Within DFT (r2SCAN), Na4HgSb2 (R-3m) is found to have an electronic permittivity by r2SCAN of 6.30. SnTlCsBr6 (F-43m) was studied in HSEsol, where its net moment equals 0.00 μB/atom. Within GW (G0W0@r2SCAN), the strontium silver phosphide SrAgP (P6$_{3}$/mmc) (start: r²SCAN) is found to have a calculated band gap of 0.89 eV. Within hybrid DFT (HSE06), the strontium copper scandium selenide SrCuScSe$_{3}$ (Cmcm) is found to have a calculated band gap of 1.53 eV. Within r2SCAN+rVV10, MgInI4 (P222) is found to have a density of 4.10 g/cm³ and a cohesive energy of 2.55 eV/atom. Ba2ScAlTe2Se3 (Cmc21) was studied in r2SCAN+rVV10, where its energy of formation equals -1.75 eV/atom. kesterite Cu$_{2}$ZnSnSe$_{4}$ was studied in DFT (r2SCAN), where its density equals 5.63 g/cm³, its energy above competing phases equals 4 meV/atom and its cohesive energy equals 3.30 eV/atom. In experiments on it, the density is 5.68 g/cm³ (tetragonal, experimental). the potassium manganese nitride KMnN$_{2}$ (Pnma) was studied in DFT (r2SCAN), where its spin polarisation of a current along its best direction equals 0.0 %, its largest altermagnetic splitting equals 0.00 eV and its mean altermagnetic splitting equals 0.000 eV. zircon-type EuVO$_{4}$ was studied in r2SCAN+rVV10 (remark: the magnetic order is undecided), where its largest atomic moment equals 5.92 μB, its magnetisation equals 0.85 T and its lead of parallel spins over the best other order equals 0.0 meV per magnetic atom. intermetallic NaMnBi (P4/nmm) (spins: c) was studied in r2SCAN with spin-orbit coupling, where its band gap by r2SCAN with spin-orbit coupling equals 0.51 eV. Within r2SCAN+rVV10, Td-MoTe$_{2}$ is found to have a volume of 26.1 Å³/atom. When MoTe2 (P63/mmc) is measured, the volume is 24.96 Å³/atom (diffraction). Within DFT (r2SCAN), the yttrium cobalt carbide YCoC (P4$_{2}$/mmc) (spin-paired calculation) is found to have a calculated band gap of 0.00 eV. In the lab, YCoC (P42/mmc) shows a band gap of 0 eV (a metal, no gap). intermetallic LiReSn$_{4}$ (I4/mcm) was studied in DFT (r2SCAN), where its density equals 8.69 g/cm³, its energy above competing phases equals 129 meV/atom, its cohesive energy equals 3.67 eV/atom and its states at Fermi level equals 0.62 per eV per atom. Within r2SCAN+rVV10, CrGeTe3 (R-3) is found to have a density of 5.95 g/cm³, an energy above competing phases of -44 meV/atom and a cohesive energy of 3.37 eV/atom. In the lab, it shows a density of 6.091 g/cm³ (trigonal, 293 K, calculated from X-ray cell). the lithium beryllium antimonide LiBeSb (F$\bar{4}$3m) was studied in DFT (r2SCAN), where its shear modulus equals 54.6 GPa and its Young's modulus equals 125 GPa. Within DFT (r2SCAN), Eu$_{2}$(CN$_{2}$)Cl$_{2}$ (C2/m) is found to have a net moment of 2.00 μB/atom. the indium aluminum tin chloride InAlSnCl$_{6}$ (Pna2$_{1}$) was studied in HSEsol, where its energy of formation equals -1.29 eV/atom. the lithium gold oxide LiAuO$_{2}$ (Pmna) was studied in hybrid DFT (HSE06), where its calculated least direct gap equals 3.22 eV and its density equals 8.26 g/cm³. Mn$_{2}$S$_{6}$O$_{21}$ (R3) was studied in DFT (r2SCAN), where its net moment equals 0.28 μB/atom. Within evGW0, ordered Cs$_{0.5}$Rb$_{0.5}$H (R$\bar{3}$m) is found to have a calculated band gap of 5.29 eV. Within a search for the first decomposition (r2SCAN+U), in part estimated by learned potentials, the cesium manganese oxide Cs$_{3}$MnO$_{4}$ (P2$_{1}$/m) is found to have an energy to give off O2 of 5.69 eV per molecule and a mass that the first step gives off as O2 of 3.1 %. Within DFT (r2SCAN), Mn$_{2}$TlAsTe (P4/mmm) is found to have a calculated band gap of 0.60 eV. the rubidium cobalt palladium fluoride Rb$_{2}$CoPdF$_{6}$ (C2/m) was studied in r2SCAN+U, where its net moment equals 0.00 μB/atom. the barium zirconium vanadium oxide BaZrV$_{2}$O$_{8}$ (P$\bar{3}$m1) was studied in hybrid DFT (HSE06), where its calculated least direct gap equals 4.55 eV. TaOF$_{3}$ (Immm) was studied in r2SCAN+rVV10, where its calculated least direct gap equals 3.39 eV. Cr2Se2BrCl (P3m1) was studied in r2SCAN+rVV10, where its largest atomic moment equals 2.96 μB, its magnetisation equals 0.53 T and its lead of parallel spins over the best other order equals 0.0 meV per magnetic atom. Within PBEsol+DMFT at 600 K, paramagnetic, the potassium nickel oxide KNiO$_{2}$ (C2/m) (double counting: following, kelvin: 600) is found to have a gap of the paramagnet by DMFT of 1.8 eV, a paramagnet's largest lasting local moment along one axis by DMFT of 1.1 μB and a largest instantaneous local moment along one axis by DMFT of 1.35 μB. Within DFT (r2SCAN), the hafnium iridium silicide HfIrSi (Pnma) is found to have a density of 14.07 g/cm³, an energy above competing phases of -116 meV/atom, a cohesive energy of 7.21 eV/atom and a states at Fermi level of 0.58 per eV per atom. Within r2SCAN+D4, RhSbSe (Pca2$_{1}$) is found to have an energy of formation of -0.65 eV/atom. Mn$_{2}$SiO$_{4}$ (Imma) was studied in r2SCAN+U, where its density equals 4.45 g/cm³ and its energy above competing phases equals 43 meV/atom. Measurements on Mn2SiO4 (olivine, Pnma) find a density of 4.1545 g/cm³ (298 K, X-ray diffraction). Within DFT (r2SCAN), Co4YGdB4 (P4/mmm) is found to have a volume of 11.9 Å³/atom. Within DFT (r2SCAN), KFeSe2 (Pna21) is found to have a density of 3.64 g/cm³ and a cohesive energy of 3.50 eV/atom.